compound & space group & case & method & remark & result & measured \\
\hline
Sc$_2$OS & R$\bar{3}$m & - & r2SCAN meta-GGA & - & energy of formation -2.51 eV per atom & - \\
NaLaNb$_4$O$_{12}$ & P2 & - & at 0 K, r2SCAN & - & largest clamped Pockels coefficient r 36.02 pm/V; clamped n³r in the best direction 411.8 pm/V; largest clamped n³r over the permittivity along the field 8.12 pm/V & - \\
HfSbTe & P4/nmm & - & r2SCAN+D4 & - & share of sunlight that a flat surface absorbs 52 %; contrast of the reflectance between polarisations at 1064 nm 6 points & - \\
LaCuP$_2$ & P4/nmm & - & r2SCAN+rVV10, from the Fermi surface & - & mean plasma frequency 5.00 eV & - \\
NbW & Pm$\bar{3}$m & - & r2SCAN meta-GGA & - & net moment 0.00 μB per atom & - \\
NaSrMoN$_3$ & Cc & - & BEEF-vdW & - & density 3.89 g/cm³ & - \\
perovskite HoScO$_3$ & - & - & r2SCAN meta-GGA & - & electronic permittivity 4.35; lowest optical vibration 78 cm⁻¹; highest vibration at Γ, with the longitudinal shift 705 cm⁻¹; largest principal refractive index 2.10; largest principal Born charge of Sc 4.16 e & - \\
TeSe$_2$ & P$\bar{3}$m1 & - & optB86b-vdW & - & energy of formation -0.02 eV per atom & - \\
CsTlF$_3$ & C2/m & - & r2SCAN+rVV10 & - & energy of formation -2.48 eV per atom & - \\
Pt$_3$Sn$_2$Te$_2$ & P$\bar{3}$m1 & - & r2SCAN+rVV10 & - & width of the hyperbolic range of photon energy 0.00 eV; chroma C* 3; lightness L* 77; redness a* 3; yellowness b* 1; least plasma energy over polarisations 3.46 eV & - \\
La$_2$AgPaO$_6$ & P6$_3$/mmc & - & r2SCAN meta-GGA & - & bulk modulus 134 GPa & - \\
Ta3B2 & P4/mbm & - & r2SCAN meta-GGA & - & energy of formation -0.74 eV per atom & - \\
Pt$_3$Ga$_2$Al$_4$ & P$\bar{3}$m1 & - & r2SCAN meta-GGA & - & net moment 0.00 μB per atom & - \\
SrGaSiH & P$\bar{3}$m1 & - & HSE06 hybrid DFT & - & calculated band gap 0.71 eV & - \\
PdHfTe$_2$ & P3m1 & - & r2SCAN+rVV10 & - & energy of formation -0.81 eV per atom & - \\
RaBaNi$_2$O$_6$ & P$\bar{6}$m2 & - & r2SCAN+U & with a line 98% as strong at 636 cm⁻¹ & frequency of the strongest Raman line 438 cm⁻¹ & - \\
Ta$_5$Sb$_4$ & I4/m & - & PET-OMAD, Reuss's bound at 300 K (on a structure that the potential relaxed and DFT didn't) & - & Reuss bulk modulus at 300 K by a learned potential 104 GPa & - \\
hexagonal delafossite YCuO$_2$ & - & temperature: 300, grain: 20 & r2SCAN meta-GGA & - & lattice thermal conductivity in its best direction at 300 K by the Boltzmann equation in r2SCAN 26.32 W/(m K); mean lattice thermal conductivity with one isotope of each element at 300 K by the Boltzmann equation in r2SCAN 22.11 W/(m K); share of the heat-carrying phonons' scattering that is by four-phonon collisions at 300 K by the Boltzmann equation in r2SCAN 14 %; free path beyond which half of the heat is carried at 300 K by the Boltzmann equation in r2SCAN 184.1 nm & - \\
Ca$_3$NiPd & C2/m & - & r2SCAN meta-GGA & - & share of sunlight that a flat surface absorbs 42 %; plasmonic quality −ε1/ε2 at 633 nm 0.40; reflectance at 633 nm 56 %; transmittance of daylight through a film 10 nm thick 38 %; contrast of the reflectance between polarisations at 633 nm 8 points; mean ε2 of the transitions between bands from 800 to 2500 nm 30.6 & - \\
La$_6$YTh & Fm$\bar{3}$m & - & GGA-PBEsol & - & density 7.25 g/cm³; states at Fermi level 1.83 per eV per atom & - \\
rutile SnO$_2$ & P4$_2$/mnm & temperature: 600, doping: 20 & scattering in proportion to the density of states in r2SCAN with spin-orbit coupling & - & Seebeck coefficient with 10²⁰ electrons per cm³ at 600 K, with scattering in proportion to the density of states -36 μV/K; Seebeck coefficient with 10²⁰ holes per cm³ at 600 K, with scattering in proportion to the density of states 191 μV/K & - \\
Mg2PbBi2 & P-3m1 & - & HSE06 hybrid DFT & - & calculated band gap 0.66 eV & - \\
SbOBr & Pnma & - & r2SCAN+D4 & - & density 4.80 g/cm³; energy above competing phases 26 meV/atom & - \\
double perovskite Ba$_2$HoNbO$_6$ & - & - & r2SCAN meta-GGA & - & energy of formation -3.42 eV per atom & - \\
MgMoO$_4$ & Cmcm & - & r2SCAN meta-GGA & - & calculated band gap 4.34 eV & MgMoO4 (C2/m): band gap 4.97 eV (single crystal, optical absorption edge) \\
LiCaF$_3$ & R3c & - & r2SCAN meta-GGA & - & calculated band gap 8.24 eV & - \\
Li2AlCl5 & P-1, #2 & - & r2SCAN meta-GGA & - & electronic permittivity 2.70 & - \\
Li2PtH4 & P42/mnm & - & G0W0 with spin-orbit coupling & - & calculated band gap 3.96 eV & - \\
RuRhP$_2$ & P2$_1$/m & - & r2SCAN meta-GGA & - & root-mean-square Fermi velocity 6.21 10⁵ m/s & - \\
NaCaIrH$_6$ & F$\bar{4}$3m & - & r2SCAN meta-GGA & - & calculated least direct gap 3.83 eV & - \\
SnGe$_2$N$_4$ & Fd$\bar{3}$m & - & r2SCAN meta-GGA & - & energy of formation 0.03 eV per atom & - \\
HfNF & Pmmn & - & r2SCAN+D4 & - & net moment 0.00 μB per atom & - \\